Computed values

At the r2SCAN+SOC level, AgAuCuVTe4 [#16] shows a calculated band gap of 0.5 eV. At the mBEEF level, In2SiS [#122] shows a mean atomic volume of 27 Å³/atom. At the GGA-PBEsol level, SrAgZnGe2 [#119] shows a lowest zone-centre optic mode frequency (negative when imaginary) of 47.42 cm⁻¹. According to r²SCAN, alpha-CuInSe2 ((110) in-plane biaxial strain of +0.8%) has a lowest zone-centre optic mode frequency (negative when imaginary) of 58.66 cm⁻¹. At the GGA-PBEsol level, MgBeZnTe3 [P3m1] shows a Debye temperature (elastic) of 223.9 K. According to HSE, MgYCu2Si2 [#164] (remark: doubtful: it includes the strain energy of another functional's geometry) has a formation energy of -0.5 eV per atom. At the r²SCAN level, SrZrGe2O7 [#5] shows a static dielectric constant ε_0 of 13. According to SevenNet-0 (machine-learned potential), SrAg2GaSi [#107] has an isotropic shear modulus μ (Hill approximation) of 18.84 GPa, a modulus of elasticity (Hill average) of 50.90 GPa, a C11 of 79.26 GPa, a C12 of 33.64 GPa, a C13 of 52.62 GPa and a C33 of 84.74 GPa. At the GGA-PBEsol level, Mg3Zr2TiN6 [#12] (remark: doubtful) shows an electron effective mass of 0.37 m_e. At the AM05 level, Ba9Te2Se [#12] shows an electronic density of states near the Fermi level (within about 0.4 eV) of 1.360 states/eV per atom. At the DFT-LDA level, orthorhombic CsPbBr3 (uniaxial strain ε = -0.8% along [001]) shows a calculated band gap of 2.7 eV. At the spline MEAM (force field) level, W [Pm-3n] (-0.75% biaxial strain in the (001) plane) shows a strain energy of 3.951 meV/atom and a mean in-plane stress σ_∥ (positive = tensile) of -5.395 GPa. According to SevenNet-l3i5 (machine-learned potential), PbO2 [#12] has a formation energy of -0.8 eV per atom. In experiments on PbO2 (P42/mnm), the formation enthalpy is -0.958 eV/atom (298 K). At the rVV10 level, C6N4 [#14] shows a calculated band gap of 2.0 eV. At the GGA-PBEsol level, TiPtAuCu [#119] shows an electronic density of states near the Fermi level (within about 0.2 eV) of 0.804 states/eV per atom, a mean Fermi velocity ⟨v_F⟩ of 1.635 10⁵ m/s, an isotropic shear modulus μ (Hill approximation) of 70.35 GPa, a modulus of elasticity (Hill average) of 189.3 GPa, a C11 of 255.7 GPa and a C12 of 189.1 GPa. At the r²SCAN level, ScAgSeTe [#166] (under an applied pressure of 1 GPa) shows a lowest zone-centre optic mode frequency (negative when imaginary) of 57.05 cm⁻¹, a ⟨ε_∞⟩ of 11.32 and a long-wavelength refractive index n_∞ averaged over polarisation directions of 3.364. According to PET-MAD-S 1.6+D3(BJ) (machine-learned potential), InBN2 [#122] (remark: without LO-TO splitting) has a highest Γ-point phonon frequency of 871 cm⁻¹. At the GGA-PBEsol level, Sn2Ge4Si3C3 [#8] shows a formation energy of 0.6 eV per atom. According to TASK, ScSbO4 [#65] has a hole eff. mass (directional harmonic avg.) of 1.829 m_e. According to RPA@r2SCAN, InVO4 [#88] has a formation energy of -2.1 eV per atom. At the SOGGA11 level, SrAu2Ga [#166] shows a mean atomic volume of 25 Å³/atom. According to optB88-vdW, SnPtS2Te2 [#10] (uniaxial strain ε = -1.2% along [100]) has a lowest zone-centre optic mode frequency (negative when imaginary) of 71.04 cm⁻¹. At the r2SCAN+SOC level, SrPtCu [#187] shows an electronic density of states near the Fermi level (within about 0.2 eV) of 0.373 states/eV per atom and a mean Fermi velocity ⟨v_F⟩ of 6.673 10⁵ m/s. At the AM05+SOC level, L12 CrNi3 shows a calculated band gap of 0.0 eV. According to BEEF-vdW, TaMn4Ru [#216] ((111) in-plane biaxial strain of -2%) has a mean atomic volume of 12 Å³/atom. At the r²SCAN level, AlNbO4 [#119] shows a lattice parameter a of 3.803 Å, a unit-cell parameter c of 9.463 Å, a volumetric mass density of 4.463 g/cm^3 and a ⟨d_NN⟩ of 1.924 Å. At the GGA-PBEsol level, Sr2LaTaSe6 [#148] (remark: without LO-TO splitting) shows a highest Γ-point phonon frequency of 240 cm⁻¹. According to GGA-PBEsol, CoNiCd2 [P4/mmm] (remark: without LO-TO splitting) has a highest Γ-point phonon frequency of 227 cm⁻¹. According to r²SCAN, Nb3Ru2Cu [#123] has a formation energy of -0.1 eV per atom. At the GGA-PBEsol level, SnHfSi2O7 [#5] shows a calculated smallest valence-to-conduction band gap at the same k-point of 3.074 eV. At the r²SCAN level, ordered Ge0.25Si0.75 [#122] (uniaxial strain ε = +1.5% along [100]) (remark: without LO-TO splitting) shows a highest Γ-point phonon frequency of 496 cm⁻¹. When Ge0.25Si0.75 (diamond-type random alloy, Fd-3m) is measured, the highest zone-centre phonon is 502 cm⁻¹ (film, 300 K, Raman scattering). According to r²SCAN, SrPbSn2O6 [#146] (uniaxial strain ε = +0.8% along [0001]) has a mean atomic volume of 15 Å³/atom.